DFT results

ZrHfSi2O8 (space group I-4m2)
functional: HSE06
calculated Eg^dir: 6.854 eV

Na4BN2Cl (space group P4/mmm)
functional: HSEsol
calculated Eg^dir: 2.092 eV

ZrHfGeSiO8 (space group I-4), (001)-plane biaxial strain: -1.6%
functional: HSE06@PBE
calculated Eg^dir: 6.519 eV

ScLuSi2O7 (space group C2), (010)-plane biaxial strain: -1.6%
functional: B3LYP
calculated Eg^dir: 7.050 eV

ZrHf3S8 (space group C2/m), +0.8% [001] uniaxial strain
functional: PBE+D3(BJ)
calculated Eg^dir: 0.764 eV

MoWS4, ultrathin sheet, uniaxial ε = +0.75% along the shortest lattice translation
functional: SCAN
calculated Eg^dir: 1.744 eV

PbCl2 (lead(II) chloride) (space group P42/mnm)
functional: LDA
calculated Eg^dir: 2.974 eV
measured: PbCl2 (Pnma): band gap = 4.86 eV (probably a direct gap, at an unstated temperature, from optical spectra, on microcrystals embedded in NaCl)

cubic SrTiO3 (space group Pm-3m)
functional: B3LYP
calculated Eg^dir: 3.841 eV
measured: smallest direct gap = 3.75 eV (cubic perovskite)

Mo2S2SeTe (space group P3m1), -2% uniaxial strain along [11-20]
functional: SCAN
calculated Eg^dir: 0.626 eV

SnGeO4 (space group Cmmm), -1.5% [010] uniaxial strain
functional: PBE
calculated Eg^dir: 0.691 eV

Cd4STe3 (space group P-4m2)
functional: HSE06@PBE
calculated Eg^dir: 1.202 eV

LiOH (space group P4/nmm)
functional: PBE+D4
calculated Eg^dir: 4.212 eV

ZnSe (zinc selenide) (space group P63mc), constrained to the ZnS lattice
functional: HSE06+D3(BJ)-ATM
calculated Eg^dir: 3.009 eV
measured: unstrained ZnSe (zincblende, F-43m): band gap = 2.7 eV (298 K)

Ge2Sn2S3Se (space group Pm)
functional: PBE0
remark: doubtful: the step to a band edge, which was taken from another method's bands, may not hold here
calculated Eg^dir: 1.046 eV

ε-iron monosilicide (space group P213), (001)-plane biaxial strain: +0.8%
functional: LDA
remark: doubtful: the gap is so narrow that the bands may be crossed or inverted
calculated Eg^dir: 0.123 eV
measured: unstrained FeSi (P213): smallest direct gap = 0.08 eV (single crystal, 4.2 K, infrared reflectivity and THz spectroscopy)

NbTaAg2O6 (space group R3)
functional: r2SCAN
calculated Eg^dir: 2.368 eV

Al4TeSe2S, ultrathin sheet, in-plane εxx = εyy = +1.5%
functional: PBE+D3(BJ)
calculated Eg^dir: 1.808 eV

In2Te5 (diindium pentatelluride) (space group I4/m), +2.25% [001] uniaxial strain
functional: GLLB-SC
calculated Eg^dir: 1.404 eV

Cd3Hg2S2Se3 (space group R3m)
functional: HSEsol
calculated Eg^dir: 0.627 eV

WS2 (space group P63/mmc), -2% biaxial strain in the (0001) plane
functional: GW (G0W0 from PBE)
calculated Eg^dir: 2.811 eV
measured: unstrained WS2 (P63/mmc): smallest direct gap = 1.98 eV (300 K, A exciton transition energy, exciton binding not added)

tetragonal SrZrO3 (space group I4/mcm)
functional: HSE06
calculated Eg^dir: 5.237 eV

SnHfCa2O6 (space group P4/mmm)
functional: PBE
calculated Eg^dir: 3.028 eV

GaSc2YN4 (space group C2/m), -3.6% [001] uniaxial strain
functional: vdW-DF-cx
calculated Eg^dir: 0.176 eV

vacancy-ordered double perovskite cesium hexachloroplumbate(IV), +0.75% [111] uniaxial strain
functional: HSE06@PBE
calculated Eg^dir: 2.554 eV